PBEsol run on hexagonal CuRuNb in P6₃/mmc, no. 194 finished: mean density of states in a window of roughly ±0.2 eV centred on EF = 0.700 states/eV per atom, shear modulus (VRH average) = 69.32 GPa, isotropic Young's modulus in the Voigt–Reuss–Hill (VRH) scheme = 189.6 GPa, C11 = 360.4 GPa, C12 = 251.1 GPa, C13 = 109.6 GPa
r2SCAN+SOC run on tetragonal Cd₄Ca₄SiGe₃ in I4mm, no. 107 finished: computed energy gap = 0.0 eV
LAK run on scheelite NbLaO₄ (remark: doubtful: it includes the strain energy of another functional's geometry) finished: E_f = -3.5 eV per atom
optB86b-vdW run on tetragonal Sn₂In in I4/mmm, no. 139 (remark: doubtful: it includes the strain energy of another functional's geometry) finished: E_f = 0.0 eV per atom
r2SCAN run on tetragonal Sr₂Se₃ in I4₁md, no. 109 (remark: without LO-TO splitting) finished: ω_max(Γ) = 261 cm-1
r2SCAN run on monoclinic HgCdC₄N₄Se₂S₂ in C2, no. 5 finished: density = 3.479 g cm⁻³, average nearest-neighbor distance = 1.500 Å, lattice constant a = 16.52 Å, c-axis length = 11.70 Å, β (conventional cell) = 134.6 deg, ⟨dNN⟩ for Se = 1.796 Å
r2SCAN run on Mg2SiO4 in Cmc21 finished: low-frequency dielectric constant = 15 [measured: Mg2SiO4 (forsterite, Pnma): static permittivity = 6.2 (298 K)]
DD-PBE0 run on trigonal ZnRa₂F₆ in P3̄m1, no. 164 finished: computed energy gap = 10.2 eV
HSE06 run on trigonal SnLiCsF₆ in P312, no. 149, in the CsLiTiF₆ lattice finished: computed energy gap = 7.8 eV
LDA run on hexagonal ordered Si₀.₅Ge₀.₅ in P6̄m2, no. 187, +1.2% shear deformation between [0001] and [112̄0] finished: lowest zone-center optical phonon frequency (negative if imaginary) = 61.24 cm-1
HSE06 run on orthorhombic CdZr₅ in Cmmm, no. 65 finished: volume per atom = 23 Å^3/atom
r2SCAN run on rhombohedral KCO₃ in R3̄c, no. 167 finished: E_f = -1.4 eV per atom
r2SCAN run on delafossite CoPdO₂ in R3̄m, no. 166, +1.5% uniaxial deformation along [11̄00] (remark: without LO-TO splitting) finished: ω_max(Γ) = 711 cm-1 [measured: unstrained CoPdO2 (delafossite, R-3m): highest zone-centre phonon = 730 cm⁻¹ (single crystal)]
PBEsol run on monoclinic Sr₂CAs₂ClBr in Cm, no. 8, -1% uniaxial deformation along [010] (remark: without LO-TO splitting) finished: ω_max(Γ) = 1096 cm-1
r2SCAN run on orthorhombic IrPt₅Ge₂Si in Amm2, no. 38 finished: volume per atom = 15 Å^3/atom
LDA run on Rb2YScSe3S in Pm finished: volume per atom = 26 Å^3/atom
HSE06+BSE run on orthorhombic NbInO₄ in Pnc2, no. 30, +1.2% biaxial strain parallel to (001) finished: exciton binding energy (lowest direct state) = 0.497 eV, real part of the complex refractive index at 589 nm with excitonic effects = 2.341
PBEsol run on rhombohedral AlGaB₃N₅ in R3m, no. 160 finished: extraordinary minus ordinary refractive index = 0.018
vdW-DF-C09 run on cubic RuMoTi₂ in Fm3̄m, no. 225 finished: E_f = -0.4 eV per atom
rSCAN run on trigonal ZnBaAsH in P3m1, no. 156 finished: volume per atom = 21 Å^3/atom
r2SCAN run on rhombohedral AlGa₃InSb₅ in R3m, no. 160, -1% biaxial strain parallel to (0001) finished: lattice strain perpendicular to the (0001) planes = 0.488 %
r2SCAN run on quaternary Heusler SnNiCoMn finished: lowest zone-center optical phonon frequency (negative if imaginary) = 195.0 cm-1
HSE06+D3 run on hexagonal NiO₂ in P6₃mc, no. 186, -1.5% biaxial strain parallel to (0001) finished: lattice constant a = 2.719 Å, c-axis length = 9.244 Å, density = 5.088 g cm⁻³, average nearest-neighbor distance = 1.835 Å, min. Ni–1NN distance = 1.835 Å, longest Ni–X distance (X = first-shell neighbor) = 1.835 Å
HSE06 run on CdZn4S5 in R3m finished: volume per atom = 21 Å^3/atom
MS1 run on SiSn in Amm2 finished: volume per atom = 27 Å^3/atom
PET-MAD-S 1.6 (machine-learned potential) run on trigonal Pb₃SnGe₄ in P3m1, no. 156 finished: volume per atom = 31 Å^3/atom
GW (G0W0@HSE06) run on monoclinic Tl₃TeBr in C2/m, no. 12, +1.5% biaxial strain parallel to (100) finished: computed energy gap = 1.1 eV
HSE06 run on InGaPAs in R3m, -1.5% biaxial strain in the (0001) plane finished: computed lowest direct band-gap energy E_dir = 0.851 eV, elastic strain energy = 5.310 meV per atom, half-trace of the in-plane stress tensor (compression negative) = -2.384 GPa
r2SCAN run on tetragonal Al₂AgNaS₄ in I4̄, no. 82, +1% biaxial strain parallel to (001) (remark: without LO-TO splitting) finished: ω_max(Γ) = 447 cm-1
Stillinger-Weber (force field) run on cubic ordered Cd₀.₇₅Hg₀.₂₅Te in P4̄3m, no. 215 finished: volume per atom = 34 Å^3/atom
LDA run on trigonal CaRbSbBr₆ in P312, no. 149 (remark: doubtful: it relaxed to a cell whose proportions differ from the given one's by over 8%) finished: harmonic mean of the directional hole effective masses = 1.824 m₀
MACE-MPA-0 (machine-learned potential) run on tetragonal Ag₂KSbSe₄ in I4̄2m, no. 121, -0.5% biaxial strain parallel to (100) finished: lowest zone-center optical phonon frequency (negative if imaginary) = 24.82 cm-1